Computed values

crystal	symmetry	case	experiment	method	remark	result
NbSn4S6Se4	P3m1	Bi substituting for Se (site 3 of 4), 1 in 12	-	r²SCAN+D3(BJ)	doubtful: the cells may differ in a second way, such as a distortion that only some of them made, so their differences needn't come from the stated change	D(E) averaged from about 0.4 eV below to about 0.4 eV above E_F 0.174 states/eV per atom
Pd2 Zn1 Zr3	P4mm	neutral palladium vacancy (V_Pd) (14-fold site), supercell size: 24 atoms	-	hybrid DFT (HSE06)	-	D(E) averaged from about 0.4 eV below to about 0.4 eV above E_F 0.628 states/eV per atom
Mg1 Pd2 Zr1	-	slab cut parallel to the (110) plane, ~9 Å thick	-	optB86b-vdW	-	workfunction 4.07 eV
Ni2 Rh1 Sc3	P4/mmm	-	-	DFT (r2SCAN)	-	lattice parameter a 3.163 Å; c-axis lattice parameter 9.552 Å; D_calc 6.171 g/cm³; average nearest-neighbor distance ⟨d_NN⟩ 2.739 Å; minimum interatomic distance 2.732 Å
CuInO3	R3m	(11-20) surface, 8.5 Å film	-	DFT (r2SCAN)	doubtful: the cells may differ in a second way, such as a distortion that only some of them made, so their differences needn't come from the stated change	valence band maximum below the vacuum level 6.02 eV
N3 Ta2 V2	Fmmm	-	-	PBEsol+DMFT	-	largest paramagnetic-state d-shell local moment at long times 0.508 μB; instantaneous d-shell moment (maximum over sites) 1.852 μB; quasiparticle mass enhancement 1.503
Bi2 Pd3 S2	I2_13	neutral bismuth vacancy (V_Bi), supercell size: 28 atoms	-	hybrid DFT (HSE06)	-	D(E) averaged from about 0.4 eV below to about 0.4 eV above E_F 0.215 states/eV per atom
Al1 Sr3 Zn3	P-1	neutral zinc vacancy (V_Zn) (next to 2 Zn), supercell size: 28 atoms	-	r²SCAN+D4	-	D(E) averaged from about 0.4 eV below to about 0.4 eV above E_F 0.661 states/eV per atom
samarium dihydride	Fm-3m	-	volume 12.95 Å³/atom (diffraction)	MACE-MPA-0 (machine-learned potential)	-	volume 13.0 Å3/atom
Se1 Te1 Zr2	Pmc2_1	-	-	optB86b-vdW	doubtful: the cell and its end members may not have kept one structure	E_mix (ref. ZrTe and ZrSe, both Pnma) 59.88 meV per atom
CoPt3	-	(111) film, about 11 Å thick, with Zn for the outermost Co	-	DFT (PBEsol)	-	net magnetization 0.43 μB per atom
Mg1 S3 Te4 Zn6	Cm	iodine substituting for tellurium (I_Te) (site 3 of 4), substitution level 1/12	-	DFT (r2SCAN)	doubtful	energy of substitution 1.28 eV
Li3AlGa2O6	Cm	neutral O vacancy (site 3 of 4), 36-atom cell, from the pure elements	-	r²SCAN+rVV10	-	ΔE_f 5.56 eV
InBN2	I-42d	-	-	DFT (PBEsol)	-	computed lowest direct band-gap energy E_dir 1.910 eV
YAgSnTe3	P21/m	(110) surface, 7.6 Å film	-	vdW-DF2	-	computed lowest direct band-gap energy E_dir 1.000 eV
Au1 Ir1 Rh1 Zn3 Zr3	P3	indium substituting for iridium (In_Ir), substitution level 1/6	-	PET-OMat-S (machine-learned potential)	-	energy of substitution 1.66 eV